Computed values

potassium bismuthate in Pm-3m, no. 221 (lattice fixed to that of KNbO₃) was studied in DFT-PBEsol (remark: doubtful), where its density of states within about 0.2 eV of the Fermi energy equals 0.159 states/eV per atom and its C11 equals 476.3 GPa. Rh₃MnB₂C₂ in P-6m2, no. 187 (under uniaxial strain of -2.4% in the [0001] direction) was studied in DFT-PBE, where its density of states within about 0.2 eV of the Fermi energy equals 0.275 states/eV per atom. Within PET-OMAD-S (machine-learned potential), TaVN2 in P-6 (-2% biaxial strain in the (0001) plane) is found to have an E_strain of 16.84 meV/atom and an avg. in-plane stress (+ = tension) of -13.32 GPa. L10 HgPt was studied in DFT (r2SCAN), where its θD from elastic constants equals 176.9 K. Experimentally, HgPt (tetragonal, P4/mmm) has a Debye temperature of 206 K (from recoil-free fraction, in two-phase HgPt/Hg2Pt sample, 199Hg Mössbauer spectroscopy). Nb₂ZrHfO₈ in P-4m2, no. 115 (+2% biaxial strain parallel to (001)) was studied in DFT-PBE, where its length of lattice vector a equals 3.658 Å, its c equals 10.23 Å, its crystal density equals 7.080 g/cm^3, its average nearest-neighbor distance equals 2.076 Å, its shortest bond length from Zr to its first coordination sphere equals 2.092 Å and its longest center-to-vertex distance in the Zr coordination polyhedron equals 2.092 Å. Within DFT-PBE, a freestanding sheet of Ge₄Te₃Se is found to have a length of lattice vector a of 8.359 Å, a b-axis lattice constant of 8.749 Å, an average nearest-neighbor distance of 2.661 Å and a z_max − z_min of the atomic positions of 3.066 Å. GaGdSb₂ in P6/mmm, no. 191 was studied in PBE+U, where its volume per atom equals 26.3 Å^3/atom. Within DFT-PBEsol, HZO in P2₁/m, no. 11 (under uniaxial strain of +0.5% in the [100] direction) (remark: doubtful) is found to have a hole effective mass (harmonic mean over directions) of 1.196 m0. Cr₂Ni₂CaO₈ in P1, no. 1 was studied in PBE+U, where its maximum spin magnetic moment on a single atom equals 1.780 μB. Within DFT (r2SCAN), ZnMg₂CdS₃Se in Cm, no. 8 (-2.4% biaxial strain parallel to (001)) is found to have an average electron effective mass of 0.22 m0. Within DFT (LDA), SnPbSSe in Amm2, no. 38 (under uniaxial strain of -2% in the [100] direction) is found to have a hole effective mass (harmonic mean over directions) of 0.125 m0. Cr₄FeCdS₈ in F-43m, no. 216 was studied in MACE-MPA-0 (machine-learned potential) (remark: not the ground state), where its volume per atom equals 18.7 Å^3/atom. AgCu2Sn in F-43m (at 4 GPa) was studied in DFT-PBEsol, where its density of states within about 0.2 eV of the Fermi energy equals 0.210 states/eV per atom and its average Fermi velocity equals 12.59 10⁵ m/s. Within optB86b-vdW, Ga₂Cd₃Pt₃ in Pmm2, no. 25 (under uniaxial strain of +1.6% in the [001] direction) is found to have a computed band gap of 0.00 eV. Within DFT (r2SCAN), hexagonal WC in P-6m2 (-1.5% biaxial strain in the (0001) plane) is found to have a density of states within about 0.2 eV of the Fermi energy of 0.123 states/eV per atom, an E_strain of 14.17 meV/atom and an avg. in-plane stress (+ = tension) of -14.76 GPa. BiAg₃S₃ in R3c, no. 161 was studied in DFT-PBE, where its average electron effective mass equals 0.45 m0. Within SevenNet-0+D3(BJ) (machine-learned potential), NbTaNa₂O₆ in R3, no. 146 is found to have a lowest Γ-point phonon frequency excluding acoustic modes (imaginary reported as negative) of 70.07 cm⁻¹. Within DFT (LDA), scandium tantalate in P-4m2, no. 115 is found to have a volume per atom of 10.0 Å^3/atom. Within DFT-PBEsol, In₄ThC₄ in I4/m, no. 87 is found to have a computed minimum vertical band gap of 0.615 eV. Within DFT-PBE, Ga₃PAs₂ in Imm2, no. 44 (lattice fixed to that of In₃PAs₂) (remark: without LO-TO splitting) is found to have a highest Γ-point phonon frequency of 246 cm⁻¹. Within MACE-MPA-0 (machine-learned potential), Sc2YAlO6 in R3 is found to have a bulk modulus B of 157 GPa. Within DFT-PBE, Ni₃Mn₃SbP₂ in P-6, no. 174 ((0001) in-plane biaxial strain of +2.4%, no out-of-plane cell relaxation) is found to have a density of states within about 0.2 eV of the Fermi energy of 0.848 states/eV per atom, a degree of spin polarisation around EF of -23.14 %, a maximum spin magnetic moment on a single atom of 2.679 μB, an E_strain of 14.69 meV/atom and an avg. in-plane stress (+ = tension) of 6.833 GPa. InCu in P4/mmm, no. 123 was studied in PET-MAD-S 1.6 (machine-learned potential), where its lowest Γ-point phonon frequency excluding acoustic modes (imaginary reported as negative) equals 105.5 cm⁻¹. NiNb₄Si in P4/mcc, no. 124 was studied in DFT-PBEsol, where its volume per atom equals 15.7 Å^3/atom. Sb₂SeTe₂ in R3m, no. 160 was studied in rev-vdW-DF2, where its volume per atom equals 30.6 Å^3/atom. Experimentally, Sb2SeTe2 (R-3m) has a volume of 30.32 Å³/atom (302 K, diffraction). Within rigid-ion Morse (force field), ilmenite-type magnesium metastannate (-0.5% biaxial strain parallel to (0001)) is found to have a volume per atom of 11.4 Å^3/atom. Ti₂ZrO₆ in C2, no. 5 was studied in DFT-PBEsol, where its formation energy from the elements equals -3.09 eV/atom. Within DFT-PBEsol, Zr₂Hf₃N₅ in R-3m, no. 166 (under uniaxial strain of -1% in the [1-100] direction) is found to have a computed band gap of 0.00 eV. Within SevenNet-l3i5+D3(BJ) (machine-learned potential), BaSrLaRuO6 in R3 (-1.5% biaxial strain in the (0001) plane) is found to have an E_strain of 4.465 meV/atom and an avg. in-plane stress (+ = tension) of -3.040 GPa. CoAs2 in P21/c (+3% shear strain between [010] and [001]) was studied in DFT-PBEsol (remark: doubtful: the gap is so narrow that the bands may be crossed or inverted), where its computed minimum vertical band gap equals 0.234 eV. When unstrained CoAs2 (P21/c) is measured, the band gap is 0.35 eV (thermal gap, approximate). Within PET-OMAD-S (machine-learned potential), Ge₆SSe₂Te₃ in C2/m, no. 12 is found to have a volume per atom of 23.1 Å^3/atom. tin disulfide in Fd-3m, no. 227 was studied in PBE+D3(BJ), where its bulk modulus B equals 43 GPa. When SnS2 (berndtite, P-3m1) is measured, the bulk modulus is 29 GPa (single crystal, linear P-V fit to 5 GPa, static compression).